compound  space group  system  theory  result  experiment
monoclinic Mo<sub>4</sub>S<sub>5</sub>Se<sub>3</sub>  Cm  -  PBE+D3(BJ)  hole effective mass (harmonic mean over directions) 0.787 m_0  -
orthorhombic yttrium orthoniobate  Cmmm  under an applied pressure of 7.5 GPa  PBE  hole effective mass (harmonic mean over directions) 2.244 m_0  -
rock-salt hafnium(III) nitride  Fm-3m  -  PBE  volume per atom 11.7 Å³/atom  volume = 11.53 Å³/atom (diffraction)
orthorhombic La<sub>3</sub>Sn<sub>2</sub>N<sub>3</sub>O<sub>4</sub>  Immm  -  RPBE  volume per atom 15.6 Å³/atom  -
triclinic ScInSiGeO<sub>7</sub>  P1  -  r2SCAN  hole effective mass (harmonic mean over directions) 2.156 m_0  -
Bi<sub>3</sub>AsSe<sub>6</sub>  -  sheet, uniaxially strained by +2.4% along a shortest lattice vector  PBE  lattice parameter a 4.180 angstrom; unit cell dimension b 7.085 angstrom; mean nearest-neighbour distance 2.795 angstrom; geometric thickness (center to center of the outermost atoms) 6.942 angstrom; shortest As–neighbor distance in the first coordination shell 2.489 angstrom; distance from As to its farthest first-shell neighbor 3.174 angstrom  -
orthorhombic FeCoP  Amm2  -  MACE-MPA-0 (machine-learned potential)  volume per atom 10.8 Å³/atom  -
orthorhombic TaW<sub>2</sub>O<sub>8</sub>  Amm2  -  PBEsol  lattice parameter a 3.804 angstrom; unit cell dimension b 6.547 angstrom; lattice parameter c 10.26 angstrom; density 8.792 g cm⁻³; mean nearest-neighbour distance 1.912 angstrom; distance from O to its farthest first-shell neighbor 2.091 angstrom  -
chromium(III) oxide chloride  -  sheet, biaxially strained in plane by +2.4%  PBEsol  valence band maximum below the vacuum level 5.74 eV  -
trigonal CdZnSe<sub>2</sub>  P3m1  -  MACE-MPA-0 (machine-learned potential)  volume per atom 26.9 Å³/atom  -
orthorhombic VTa<sub>2</sub>NbC<sub>4</sub>  Pmm2  ε_[100] = -0.75%, uniaxial  PBEsol  E<sub>strained</sub> − E<sub>unstrained</sub> 0.957 meV atom⁻¹; longitudinal stress in uniaxial tension (+) or compression (−) -3.697 GPa  -
NaLiMn3O6  C2  +2% uniaxial strain along [100]  PBEsol  magnetization M 0.45 μB per atom  -